Calculated properties

Calculations on Ti2InN (space group P63/mmc) with r2SCAN+rVV10 yield an enthalpy of formation of -1.27 eV per atom.
With WC, we obtain for ScCdPt4 (space group F-43m) (remark: doubtful: it includes the strain energy of another functional's geometry) an enthalpy of formation of -0.66 eV per atom.
Calculations on Cu2CdHfS2Se2 (space group Fmm2) with DFT-LDA (remark: doubtful: it includes the strain energy of another functional's geometry) yield an enthalpy of formation of -0.67 eV per atom.
With PBEsol+D3(BJ), we obtain for ordered Ba0.5Ca0.5Se3 (space group Amm2) an enthalpy of formation of -0.87 eV per atom.
With HSE, we obtain for RhAg (space group Pm-3m) an enthalpy of formation of 0.44 eV per atom.
Calculations on TlCdInI2Br4 (space group C2) with GGA-PBEsol yield an enthalpy of formation of -0.89 eV per atom.
Calculations on 2H-AuAlO2 (space group P63/mmc) with GGA-PBEsol yield an enthalpy of formation of -1.94 eV per atom.
Calculations on AgBiF4 (space group I41/amd) with r2SCAN+D4 yield an enthalpy of formation of -2.13 eV per atom.
With PET-OMat-S (machine-learned potential), we obtain for W2Mo2Si5Ge3 (space group I4mm) an enthalpy of formation of -0.24 eV per atom.
With HSE, we obtain for RuTi3CN (space group Amm2) an enthalpy of formation of -0.82 eV per atom.
With RPA@r2SCAN, we obtain for Mg2NBr (space group R-3m) an enthalpy of formation of -1.23 eV per atom.
When Mg2V2O7 (triclinic, P-1) is measured, the formation enthalpy is -2835.9 kJ/mol (298 K). Calculations on magnesium pyrovanadate (Mg2V2O7) (space group C2/m) with GGA-PBEsol yield an enthalpy of formation of -2.59 eV per atom.
With GGA-PBEsol, we obtain for Pt3B2 (space group R-3c) an enthalpy of formation of -0.24 eV per atom.
Calculations on K2HgSiSSe3 (space group Cm) with TPSS (remark: doubtful: it includes the strain energy of another functional's geometry) yield an enthalpy of formation of -0.77 eV per atom.
Calculations on W3TiRh2 (space group Fmm2) with PET-MAD-S 1.6 (machine-learned potential) yield an enthalpy of formation of -0.02 eV per atom.
Calculations on TiMoCo6 (space group P4/mmm) with GGA-PBEsol yield an enthalpy of formation of -0.20 eV per atom.
Calculations on Rb4MgP2 (space group R-3m) with r2SCAN-L yield an enthalpy of formation of -0.42 eV per atom.
Calculations on InAgSSe (space group R-3m) with GGA-PBEsol yield an enthalpy of formation of -0.32 eV per atom.
Measurements on FePt (P4/mmm) find a formation enthalpy of -46 kJ/mol (high-temperature direct synthesis calorimetry). With MACE-MPA-0 (machine-learned potential), we obtain for iron platinum (FePt) (space group Amm2) an enthalpy of formation of -0.16 eV per atom.
With GGA-PBEsol, we obtain for Ge2N2O (space group Cc) (remark: doubtful: two programs disagree under PBEsol) an enthalpy of formation of -0.59 eV per atom.
With DFT-LDA, we obtain for Ta3CuAl2 (space group P2/m) (remark: doubtful: it includes the strain energy of another functional's geometry) an enthalpy of formation of -0.10 eV per atom.
With r2SCAN+rVV10, we obtain for Y4Al3GaO12 (space group P-1) an enthalpy of formation of -3.56 eV per atom.
Calculations on Cu2CdSiS2TeSe (space group P1) with MACE-MPA-0 (machine-learned potential) yield an enthalpy of formation of -0.38 eV per atom.
Calculations on GaAl2As3 (space group Cmc21) with PET-MAD-S 1.6 (machine-learned potential) yield an enthalpy of formation of -0.55 eV per atom.
Calculations on Mg3PdGa2Al3 (space group P-62m) with SevenNet-0 (machine-learned potential) yield an enthalpy of formation of -0.32 eV per atom.
Calculations on HfPtNi2 (space group P4/mmm) with SevenNet-0 (machine-learned potential) yield an enthalpy of formation of -0.70 eV per atom.
Calculations on Bi7SbO12 (space group P1) with r²SCAN yield an enthalpy of formation of -1.30 eV per atom.
With GGA-PBEsol, we obtain for TaNbSn (space group I4mm) an enthalpy of formation of -0.13 eV per atom.
With BEEF-vdW, we obtain for bismuth indate (BiInO3) (space group R3c) an enthalpy of formation of -1.43 eV per atom.
With HSE, we obtain for WMoGeSi3 (space group Cm) an enthalpy of formation of -0.35 eV per atom.
With GGA-PBEsol, we obtain for CaCdSi2N4 (space group I-4) an enthalpy of formation of -1.01 eV per atom.
Calculations on ZrGe2S2Se4 (space group C2) with rVV10 yield an enthalpy of formation of -0.50 eV per atom.